Computed values

GGA-PBEsol gives MgZn4O5 (I-4m2) a hole effective mass m_h* harmonically averaged over directions of 0.624 mₑ. GGA-PBE gives La2FeAlO6 (No. 225) (remark: not the ground state; doubtful) a magnetization M of 0.10 μB per atom. GLLB-SC gives ScZnAlC2 (No. 115) (at 12 GPa) a calculated direct gap E_g,dir of 1.592 eV. GGA-PBEsol predicts that HgIn (No. 166) (+2.4% biaxial strain in the (0001) plane) has a cell volume per atom of 25.1 Å^3/atom. In experiments on unstrained HgIn (R-3m), the volume is 24.12 Å³/atom (diffraction). r2SCAN+rVV10 predicts that TiTaGeSi3 (C222) has a mean density of states in a window of roughly ±0.4 eV centred on E_F of 0.276 states/eV per atom. PET-OMat-S (machine-learned potential) gives Mn3PtCo2Sb3 (P3m1) a B_0 of 114 GPa. r2SCAN meta-GGA gives LiBiI4 (No. 74) (-1% biaxial strain in the (001) plane) (remark: doubtful) a hole effective mass m_h* harmonically averaged over directions of 0.794 mₑ. SevenNet-0 (machine-learned potential) predicts that ScBi2FeO6 (No. 146) (-2% biaxial strain in the (0001) plane) has a strain energy per atom of 6.964 meV/atom and an average in-plane stress (σ_xx + σ_yy)/2 (tensile > 0) of -4.065 GPa. PBE+D3(BJ) predicts that AuTeI (No. 14) (+3% biaxial strain in the (010) plane, other dimensions held) has a strain energy per atom of 8.055 meV/atom and an average in-plane stress (σ_xx + σ_yy)/2 (tensile > 0) of 1.279 GPa. GGA-PBEsol predicts that fluorite-type NiSi2 (+1.5% biaxial strain in the (001) plane) has a cell volume per atom of 13.2 Å^3/atom. In experiments on unstrained NiSi2 (Fm-3m), the volume is 13.17 Å³/atom (diffraction). GGA-PBEsol gives SiO2 (Fd-3m) an effective mass of electrons of 0.58 mₑ. Experimentally, SiO2 (amorphous) has an electron mass of 0.5 m_e (film, tunnelling effective mass, thermally grown thin oxide, Fowler-Nordheim tunnelling). GGA-PBEsol gives ScAlO3 (No. 8) (+1.5% biaxial strain in the (100) plane) a cell volume per atom of 11.2 Å^3/atom. As measured, unstrained ScAlO3 (Pnma) has a volume of 9.30 Å³/atom (293 K, diffraction). GGA-PBEsol predicts that SnSi11 (No. 115) (+1% biaxial strain in the (001) plane) has a cell volume per atom of 21.3 Å^3/atom. revPBE gives V2TaTiC4 (C2/m) a mean density of states in a window of roughly ±0.2 eV centred on E_F of 0.435 states/eV per atom. MACE-MPA-0 (machine-learned potential) predicts that Na5CoSO2 (No. 123) (-1% biaxial strain in the (001) plane) has a cell volume per atom of 19.3 Å^3/atom. Experiment gives unstrained Na5CoSO2 (P4/mmm) a volume of 18.92 Å³/atom (diffraction). GW (G₀W₀@PBE) gives GaN a calculated bandgap energy of 2.62 eV. As measured, it has a band gap of 3.44 eV (hexagonal, 298 K).